Computed values

Mo15S19 (P63/m) by r²SCAN → V/N 20.8 Å³ per atom [measured: volume = 20.46 Å³/atom (diffraction)]
monoclinic ZrO2 (P21/c), Mg on Zr's site next to Sc on Zr's site by HSE06 (remark: the host may rearrange around Mg_Zr–Sc_Zr(0); the host may rearrange around Mg_Zr(+1)) → pair binding energy (Mg_Zr^{+} + Sc_Zr^{-} -> (Mg_Zr–Sc_Zr)^{0}, positive means attraction) 0.79 eV
KAuS2O8(110) (C2/c), terminated by K over 2 O by r²SCAN → computed band gap at the surface 1.92 eV
MgAg2SiSe3S (Cm), point defect Va_Ag by r²SCAN with HSE06 band edges → (0/−) acceptor level above the valence band 0.16 eV, (0/−) acceptor level below the conduction band 1.74 eV
Y2Ba3O6 (I4/mmm), point defect H_i, in the growth that favours it most by r²SCAN with HSE06 band edges → midgap formation energy 0.39 eV
Zn3Hf3N(100) (Fd-3m), terminated by a half-occupied layer of Hf over Hf by r²SCAN → γ_avg 2.22 J/m^2, mean tensile surface stress averaged over in-plane directions 1.0 N/m
V2Ni2O7(001) (P21/c), terminated by O (out of NiVO) over a half-occupied layer of O, NiV (out of NiVO) and O, from the bulk band edges by r²SCAN+U → IP 8.23 eV
HfBa4O6(01-12) (R-3c), terminated by a half-occupied layer of Ba over O, from the bulk band edges by r²SCAN → IP 2.07 eV